First-principles data

crystal  space group  system  method  remark  result  experiment
Gd3CeO4  Amm2  at 15 GPa  HSEsol  -  calculated energy gap 0.0 eV  -
AsIn4P2Sb  Cm, monoclinic  -  HSEsol  doubtful: the step to a band edge, which was taken from another method's bands, may not hold here  calculated energy gap 0.0 eV  -
HfSi2Ti  P21/m, monoclinic  (001)-plane biaxial strain: +1.6%  CHGNet 0.3.0 (machine-learned potential)  -  average volume per atom 16 Å3/atom  -
O6Sr4Zr  R-3c, rhombohedral  -  PBEsol  -  E_f -3.0 eV per atom  -
Heusler AlFe2V  -  -3% [001] uniaxial strain  PBEsol  -  energy difference ΔE with respect to the unstrained lattice 12.88 meV atom⁻¹; uniaxial stress (+ tensile, − compressive) -12.54 GPa  -
AlFe2Mn  I4/mmm, tetragonal  -  PBEsol  -  largest single-site spin moment (m_max) 2.121 Bohr magnetons  -
sellaite (magnesium fluoride)  -  relaxed from the rutile structure  GW (G0W0@LDA)  -  calculated direct gap E_g,dir 12.14 eV  band gap 12.2 eV
InN6Sc4Y  Cm, monoclinic  -  PBEsol  doubtful  static ε_r 56  -
Cs2AuBr4  I4/mmm  -  SevenNet-l3i5 (machine-learned potential)  without LO-TO splitting  highest phonon wavenumber at q = 0 (without LO–TO splitting) 168 cm-1  -
matlockite-type ClFSr  -  -1.5% [100] uniaxial strain  PBEsol  -  average volume per atom 19 Å3/atom  unstrained ClFSr (P4/nmm): volume 19.74 Å³/atom (diffraction)
Cs2MnO9Sn3  P63/mmc, hexagonal  -  PBE+U  -  average volume per atom 16 Å3/atom  -
cubic perovskite CsF3Hg  -  -  PBE  -  calculated energy gap 0.6 eV  -
AlBiO2Te  I4mm, tetragonal  -  SevenNet-l3i5 (machine-learned potential)  -  average volume per atom 20 Å3/atom  -
Bi2InSbTe6  -  atomically thin sheet, biaxial strain ε_∥ = +0.5%  PBEsol  doubtful  electron affinity 4.6 eV  -
BiCl2SbSe2  P21/m, monoclinic  -  PBE+D3  -  average volume per atom 28 Å3/atom  -
GaN5Sc3Y  Cm, monoclinic  -  PET-OMat-S (machine-learned potential)  -  average volume per atom 12 Å3/atom  -